LaBiOSe$_{2}$ (R-3m, no. 166) was studied in HSE06+D3, where its V/N equals 23.7 Å^3/atom. Experimentally, BaAg2S2 (P-3m1) has a volume of 23.97 Å³/atom (diffraction). BaAg$_{2}$S$_{2}$ (I4/mmm, no. 139) was studied in HSEsol, where its V/N equals 21.8 Å^3/atom.